Calculated properties

1. Al2In3As5 in R3m, No. 160: DFT (r2SCAN) cell parameter a 4.194 angstrom, unit-cell edge length c 51.52 angstrom
2. GeS (germanium(II) sulfide) in R3m, No. 160, (11-20) slab, 22.6 Å thin film: hybrid DFT (HSE06) computed band gap E_g 0.91 eV; vs experimental value: bulk GeS (orthorhombic, Pnma): band gap = 1.65 eV (direct)
3. GeSb2Te4 (GST-124), In_Ge defect in a sheet, 1/4 substitution: DFT-PBEsol (remark: doubtful) ΔE_sub -0.08 eV
4. Sr2MnO4, (001) film, about 12 Å thick: DFT-PBE (remark: not the ground state) max. atomic spin moment m_s 2.618 μB
5. Si3CGe2 (100) in I-4m2, No. 119, 3.6 Å thin film: DFT-PBE computed smallest valence-to-conduction band gap at the same k-point 0.197 eV
6. GaP (gallium monophosphide) in P3m1, No. 156, Sn_Ga defect, +0.75% (0001) epitaxial strain, dopant fraction 1/18: PBEsol+D3(BJ) (remark: doubtful: it includes the strain energy of another functional's geometry) ΔE_sub 1.23 eV
7. Ga2SeS in P3m1, No. 156: PBE+D3(BJ) cell parameter a 3.696 angstrom, unit-cell edge length c 31.31 angstrom
8. SnGe (10-10) in P-3m1, No. 164, 3.7 Å thick hydrogen-passivated film: rev-vdW-DF2 (remark: doubtful: it includes the strain energy of another functional's geometry) surface energy referenced to the bulk and molecular H2 0.406 J m⁻²
9. GaIn3Se3S in P3m1, No. 156, Pb_In defect (site 1 of 3), +3% biaxial strain in the (0001) plane (indexed on the ordered cell), 1 in 12: MACE-MPA-0+D3(BJ) (machine-learned potential) ΔE_sub 0.94 eV
10. Cd3Pb3Se2STe3 in Cm, No. 8: RPBE average volume per atom 30.2 Å3/atom
11. Al2PAs in R3m, (11-20) surface, 7.9 Å film: DFT (LDA) (remark: doubtful: it includes the strain energy of another functional's geometry) surface energy per unit area 0.95 J m⁻²
12. Si5C2Ge3 in R3m, No. 160, H_i^{0} defect, 30-atom simulation cell: DFT-PBEsol largest host-atom relaxation distance 0.920 angstrom
13. TlSe (thallium monoselenide) in I4/mcm, No. 140, (101) slab, 10.3 Å thin film: LAK (remark: doubtful: it includes the strain energy of another functional's geometry) surface energy per unit area 0.31 J m⁻²
14. w-boron nitride: WC average volume per atom 5.9 Å3/atom; vs experimental value: BN (F-43m): volume = 5.91 Å³/atom (diffraction)
15. Sb4SSe2Te3, Br_Se defect (6-fold site) in a sheet, 1/4 substitution: DFT (r2SCAN) (remark: doubtful) electron work function 4.33 eV
16. γ-molybdenum monocarbide in P-6m2, No. 187, Nb_Mo defect, 1/18 substitution: DFT-PBEsol density of electronic states g(E) within roughly 0.4 eV on either side of the Fermi level 0.252 states/eV per atom
17. AlGa2In2As5 in R3m, No. 160, Al_As^{0} defect (next to 1 Al and 3 In), 40-atom simulation cell: revPBE (remark: doubtful) total spin moment per cell 0.001 μB
18. VMoS3Te in Pm, No. 6: PBE+D3(BJ) formation enthalpy -0.79 eV per atom
19. NbTa3Bi2Ge4Sb2 in I4mm, No. 107: DFT (r2SCAN) (remark: doubtful: it includes the strain energy of another functional's geometry) formation enthalpy -0.11 eV per atom
20. AlGaNP in R3m, No. 160: MACE-MPA-0 (machine-learned potential) average volume per atom 15.9 Å3/atom
21. K4I3Cl in Pm-3m, No. 221: PBE+D3(BJ) average volume per atom 40.7 Å3/atom
22. W3Ge2Si4 in C2/m, No. 12, Sb_Si defect (next to 2 Ge, 3 Si and 5 W), 1/12 substitution: DFT (LDA) (remark: doubtful: it includes the strain energy of another functional's geometry) ΔE_sub 2.34 eV
23. PdPtFe2 in Pmmm, No. 47: PET-OMat-S (machine-learned potential) average volume per atom 13.1 Å3/atom
24. 3C-carborundum (110), 9.2 Å thick hydrogen-passivated film: HSE06@PBE CBM depth below vacuum 2.70 eV